Sc2ZrMoN4 (P-1), (10-1) surface by DFT (r2SCAN) -> work function 2.3 eV
PbO (#39) by r²SCAN+rVV10 -> formation energy -1.3 eV/atom; vs measured: PbO (red, P4/nmm): formation enthalpy -218.99 kJ/mol (298 K)
NaMn$_3$Si$_3$ (#176) by DFT (r2SCAN) -> shear modulus 39 GPa, Young's modulus 100 GPa
zinc-blende InP (F-43m) by G₀W₀@r²SCAN -> computed band gap by G0W0 1.45 eV; vs measured: band gap 1.35 eV (cubic (-43m))
BN (#186), (10$\bar{1}$0) surface by r²SCAN+D4 -> surface energy 2.8 J/m2
V$_4$Rh$_{16}$Zn$_{19}$Ge (#6) by DFT (r2SCAN) -> formation energy -0.4 eV/atom
Gd5Rh11 (P3m1), (10-10) surface by DFT (r2SCAN) -> surface energy 1.7 J/m2
rocksalt TaC (#225) by DFT-PBEsol -> volume 11 Å³/atom; vs measured: volume 11.04 Å³/atom (diffraction)